Within HSE12s, a (010)-oriented surface of CoAl₂TeO₈ (Cmmm) (9.5 Å thin film) is found to have a total magnetic moment per atom of 0.08 μ_B/atom.
The (001) surface of PdIn (P213) (7.8 Å film) was studied in LDA (remark: doubtful: it includes the strain energy of another functional's geometry), where its surface energy γ equals 1.24 J/m2.
Within LDA, a (112̄0)-oriented surface of lithium hexafluoroplumbate (P3̄1m) (7.6 Å thin film) (remark: doubtful: it includes the strain energy of another functional's geometry) is found to have a surface energy γ of 1.16 J/m2.
Within HSE06, a neutral N vacancy (site 1 of 3) in Ga6N3P2As (Pm) (24-atom cell, from the pure elements) (remark: doubtful: it includes the strain energy of another functional's geometry) is found to have a formation energy of 2.36 eV.
Within r2SCAN, a Cd(Ge) center in α-cristobalite germanium dioxide (P4₁2₁2) (Cd doping level: 6.25%) is found to have a calculated largest gap near E_F of 3.101 eV and a calculated occupied-unoccupied gap of 0.355 eV. Experiment gives undoped GeO2 (rutile, P42/mnm) a band gap of 4.68 eV (10 K, optical absorption).
Within PBEsol, Zr₃RhNi₂Ga₃ (P6̄2m) is found to have an average volume per atom of 15.7 Å³/atom.
Within HISS+SOC, a Bi(Sb) center (site 2 of 2) in CaSb (R3m) (1/16 substitution) is found to have a calculated occupied-unoccupied gap of 0.098 eV.
Within HSE06, Ag substituting for Sr in SrV2O6 (C2/m) (1 in 6) (remark: doubtful: it includes the strain energy of another functional's geometry) is found to have an energy of substitution of 7.54 eV.